Computed values

crystal, space group, theory, result, measured
K2TiS3, C2/c, hybrid DFT (HSE06), calculated E_g^dir 2.18 eV, -
spinel MnFe2O4, Fd-3m, r2SCAN+U, calculated E_g^dir 1.03 eV, -
MgCO3, Pmmn, DFT (PBE), calculated E_g^dir 4.60 eV, -
lithium metaborate, Pmc2₁, DFT (PBE), calculated E_g^dir 6.24 eV, LiBO2 (P21/c): optical gap = 7.56 eV (vacuum-UV transmission cutoff)
Rb₃LuBr₆ (rubidium lutetium bromide), P2₁/c, hybrid DFT (HSE06), calculated E_g^dir 5.83 eV, -
magnesium monoxide, Fm3̄m, r2SCANh, calculated E_g^dir 6.64 eV; density ρ 3.63 g/cm^3, "band gap = 7.6 eV, density = 3.579 g/cm³ (single crystal, 298 K)"
In6RuO12, R-3, DFT (r2SCAN), calculated E_g^dir 0.13 eV, -
Rb₂Ba₂O₃ (rubidium barium oxide), C2/m, hybrid DFT (HSE06), calculated E_g^dir 2.52 eV, -